Computed values

r²SCAN + spin-orbit coupling gives tetragonal V$_{5}$Rh$_{4}$Pt [P4/mmm] an anisotropy constant K of 0.28 MJ/m³ and a magnetocrystalline anisotropy (MCA) of 0.12 meV per magnetic atom.
DFT (r2SCAN) gives monoclinic Zr$_{2}$CuSi [P2$_{1}$/m] a total magnetic moment per atom of 0.00 Bohr magnetons per atom.
r²SCAN + spin-orbit coupling predicts that Hf2CrCo3 [R-3m] has an orbital magnetic moment of hafnium with spins along c of -0.038 μB and an orbital moment per Hf atom (M ∥ a) of -0.026 μB.
In the lab, Cd0.8Zn0.2O (alloy, Fm-3m) shows an optical gap of 2.52 eV (film, Optical gap). GW (G0W0 from HSE06) gives rhombohedral ordered Cd$_{0.8}$Zn$_{0.2}$O [R3m] a computed bandgap of 1.77 eV.
DFT (r2SCAN) gives orthorhombic LaIrCd [Cmcm] an asymmetry parameter η of the La EFG tensor of 0.52, an electric field gradient V$_{zz}$ at Ir of 24.2 ×10²¹ V/m² and an asymmetry parameter η of the Ir EFG tensor of 0.80.
r²SCAN + spin-orbit coupling gives ScZrVNi3 [R3m] an anisotropy constant K of 0.47 MJ/m³, a magnetocrystalline anisotropy (MCA) of 0.25 meV per magnetic atom, an anisotropy field of 5.6 T, a magnetic hardness parameter √(K/(μ₀M_s²)) of 3.62 and an upper limit of the energy product of 9 kJ/m³.
r²SCAN + spin-orbit coupling predicts that tetragonal ScZr$_{2}$Fe$_{3}$ [P4/mmm] has an anisotropy constant K of 0.56 MJ/m³ and a magnetocrystalline anisotropy (MCA) of 0.11 meV per magnetic atom.
r²SCAN shifted to the HSE06 gap predicts that tetragonal BaFeAsF [P4/nmm] has a computed optical absorption onset relative to E$_{g}$ of 0.15 eV, a direct absorption edge (α = 10 μm⁻¹) of 2.42 eV, a direct contribution to the absorption coefficient at 589 nm of 9.0 per μm and an ideal PCE at 0.5 μm absorber thickness (direct transitions only) of 24.8 %.
r²SCAN with HSE06 band edges gives the $\mathrm{H_{i}}$ defect in orthorhombic BaY$_{2}$O$_{4}$ [Pnma] (growth conditions giving the lowest defect formation energy) a formation energy (E$_{F}$ = E$_{g}$/2) of 0.53 eV.
DFT (r2SCAN) predicts that monoclinic Ca$_{3}$AuZn$_{3}$ [C2/m] has an electric field gradient V$_{zz}$ at Au of -11.4 ×10²¹ V/m², an asymmetry parameter η of the Au EFG tensor of 0.83, a magnitude of C$_{Q}$(Au) of 151 MHz and a highest nuclear quadrupole resonance frequency of gold of 83.7 MHz.
DFT (r2SCAN) gives tetragonal HfZrGe$_{2}$O$_{8}$ [I$\bar{4}$m2] a Kurtz–Perry effective second-harmonic generation coefficient d$_{KP}$ of 0.02 pm/V and a largest nonlinear optical coefficient d with fundamental and second harmonic polarised in the same direction of 0.02 pm/V.
r²SCAN + spin-orbit coupling predicts that rhombohedral NiMn$_{3}$O$_{8}$ [R$\bar{3}$m] has an orbital magnetic moment of manganese with spins along c of -0.012 μB.
DFT (r2SCAN) predicts that tetragonal YAgAu [I4mm] has a magnitude of C$_{Q}$(Au) of 178 MHz and a highest nuclear quadrupole resonance frequency of gold of 89.1 MHz.
DFT (r2SCAN) gives AgIr2O6 [P-31m] a magnitude of the spin contribution to the iridium magnetic moment in the presence of SOC of 0.39 μB.
r²SCAN + spin-orbit coupling predicts that tetragonal Y$_{2}$MnO$_{4}$(AsO$_{4}$) [I$\bar{4}$m2] has an anisotropy constant K of 0.047 MJ/m³ and a magnetocrystalline anisotropy (MCA) of 0.046 meV per magnetic atom.
HSE06 + spin-orbit coupling predicts that HgCdSe2 [P3m1] has an intrinsic a-axis conductivity normalised by the relaxation time τ at 300 K of 0.00013 ×10¹⁸ per Ω m s, an intrinsic a-axis conductivity normalised by the relaxation time τ at 600 K of 0.035 ×10¹⁸ per Ω m s, an intrinsic a-axis conductivity normalised by the relaxation time τ at 900 K of 0.28 ×10¹⁸ per Ω m s, a c-axis electrical conductivity per relaxation time σ/τ of the undoped material at 300 K of 0.00011 ×10¹⁸ per Ω m s, a c-axis electrical conductivity per relaxation time σ/τ of the undoped material at 600 K of 0.032 ×10¹⁸ per Ω m s and a c-axis electrical conductivity per relaxation time σ/τ of the undoped material at 900 K of 0.25 ×10¹⁸ per Ω m s.
DFT (r2SCAN) gives Ca5Ge2Bi [I4/mcm] a formation enthalpy of -0.87 eV atom⁻¹.
r²SCAN with HSE06's shift predicts that melt-quenched amorphous Ga–S (26 at.% Ga and 74 at.% S) has a computed Tauc band gap of 2.475 eV.
HSE06 + spin-orbit coupling gives hexagonal CdO [P6$_{3}$mc] a S (undoped, 600 K) of -714 μV K⁻¹ and a S (undoped, 900 K) of -471 μV K⁻¹.
r²SCAN+rVV10 with HSE06 band edges gives tetragonal BiOF(001) on a monoclinic Zn$_{3}$Mo$_{2}$O$_{9}$(001) substrate (remark: this method missed its lab check) a conduction-band edge of the film above that of the substrate of -0.97 eV.
DFT (r2SCAN) gives monoclinic CaN [C2/m] a Ca RMS displacement per axis at 298 K of 0.084 Å and a N RMS displacement per axis at 298 K of 0.097 Å.
r²SCAN with HSE06 band edges gives the $\mathrm{W_{Ta}}$ defect in weberite-type Y$_{3}$TaO$_{7}$ [C222$_{1}$] (remark: further charges may be stable) a (+/0) CTL above the VBM of 3.51 eV, a donor ionization energy (+/0) of 1.64 eV, a (0/2-) CTL above the VBM of 4.11 eV, a (0/2-) CTL below the CBM of 1.04 eV, a (2-/3-) CTL above the VBM of 4.33 eV and a (2-/3-) CTL below the CBM of 0.82 eV.
DFT (r2SCAN) predicts that orthorhombic AuGe$_{2}$SiP$_{4}$ [Fmm2] has an asymmetry parameter η of the Si EFG tensor of 0.84.
HSE06 + spin-orbit coupling predicts that orthorhombic SrCuScS$_{3}$ [Cmcm] has an intrinsic a-axis conductivity normalised by the relaxation time τ at 900 K of 7.3e-05 ×10¹⁸ per Ω m s, a b-axis electrical conductivity per relaxation time σ/τ of the undoped material at 900 K of 2.6e-05 ×10¹⁸ per Ω m s and a c-axis electrical conductivity per relaxation time σ/τ of the undoped material at 900 K of 3.5e-05 ×10¹⁸ per Ω m s.
r²SCAN + spin-orbit coupling predicts that tetragonal CrRh$_{5}$Al$_{4}$ [P4/mmm] has an anisotropy constant K of -0.0019 MJ/m³ and a magnetocrystalline anisotropy (MCA) of -0.0016 meV per magnetic atom.
r²SCAN+rVV10 predicts that orthorhombic MnAuInTe$_{3}$ [Cmcm] has a magnitude of C$_{Q}$(Au) of 343 MHz and a highest nuclear quadrupole resonance frequency of gold of 172 MHz.
DFT (r2SCAN) predicts that Ir-193 Moessbauer spectrometry of monoclinic Ir$_{2}$PtGe$_{4}$ [C2/m] has a QS(Ir) of 2.15 mm/s, an electric field gradient V$_{zz}$ at Ir of 12.2 ×10²¹ V/m² and an asymmetry parameter η of the Ir EFG tensor of 0.97.
r²SCAN + spin-orbit coupling gives orthorhombic TaFeCo [Imma] an orbital magnetic moment of tantalum with spins along c of -0.014 μB.
r²SCAN+rVV10 gives Ba3PS [P21/m] a minimum Ba–S interatomic distance of 3.12 Å and a minimum Ba–P interatomic distance of 3.15 Å.
DFT (r2SCAN) gives orthorhombic SrPt$_{2}$Ga$_{5}$ [Immm] an electric field gradient V$_{zz}$ at Pt of 5.27 ×10²¹ V/m² and an asymmetry parameter η of the Pt EFG tensor of 0.47.
r²SCAN + spin-orbit coupling predicts that WFeRh2 [I4/mmm] has an orbital magnetic moment of tungsten with spins along c of 0.019 μB, an orbital magnetic moment of rhodium with spins along c of -0.003 μB, an orbital moment per W atom (M ∥ a) of 0.005 μB and an orbital moment per Rh atom (M ∥ a) of 0.005 μB.
r²SCAN+rVV10 gives monoclinic AuSbTe [P2$_{1}$/c] an electric field gradient V$_{zz}$ at Au of 29.0 ×10²¹ V/m², an asymmetry parameter η of the Au EFG tensor of 0.44, a magnitude of C$_{Q}$(Au) of 383 MHz and a highest nuclear quadrupole resonance frequency of gold of 198 MHz.